DFT results

1. Zr3Ge2Sn [P3m1]: r²SCAN calculated E_g 0.00 eV
2. Ta6Ni3Pt [Amm2]: PBEsol (remark: doubtful: it relaxed to a cell whose proportions differ from the given one's by over 8%) K_0 227 GPa
3. Au2ZnSiSe2S2 [C2]: MACE-MPA-0 (machine-learned potential) (remark: doubtful: it relaxed to a cell whose proportions differ from the given one's by over 8%) lowest optical-branch frequency at the BZ center (negative for an imaginary mode) -28.19 cm-1
4. Cd7Se6Te [R3m]: r²SCAN formation energy -0.73 eV/atom
5. CaAl2TiO6 [R-3]: DD-r2SCANH calculated E_g^dir 6.741 eV
6. Ga4C3 [R-3m], +1.6% (0001) biaxial strain: mBJ calculated E_g 1.07 eV
7. RhPt2Zn4 [I4/mmm]: PBEsol K_0 164 GPa
8. CdZnTe2 [R3m]: PBEsol formation energy -0.37 eV/atom
9. BaPbF6 [R-3m]: r²SCAN density 6.003 g/cm³, mean nearest-neighbour distance 2.163 angstrom, a 7.609 angstrom, cell length c 7.589 angstrom, average distance from the Pb site to its 6 nearest neighbors 2.073 angstrom [lab value: a = 7.45, c = 7.53 Å (diffraction)]
10. ZnIn2Se4 [I-4]: PBEsol formation energy -0.56 eV/atom
11. TiPt2 [Immm]: PBEsol (remark: without LO-TO splitting) highest phonon wavenumber at q = 0 (without LO–TO splitting) 228 cm-1
12. TaPt2Ni [I4/mmm]: SevenNet-l3i5 (machine-learned potential) K_0 219 GPa
13. HgPtCl6 [C2/m], under uniaxial strain of -1.5% in the [001] direction: RS-DDH calculated E_g 3.10 eV
14. InGaAl4N5As [Cm]: PBEsol V/N 13.0 Å³/atom
15. Li2HfO3 [C2/m]: r²SCAN low-frequency dielectric constant 24.0
16. Au3VSe4 [P-43m], +1.5% (110) biaxial strain: r²SCAN calculated E_g^dir 0.823 eV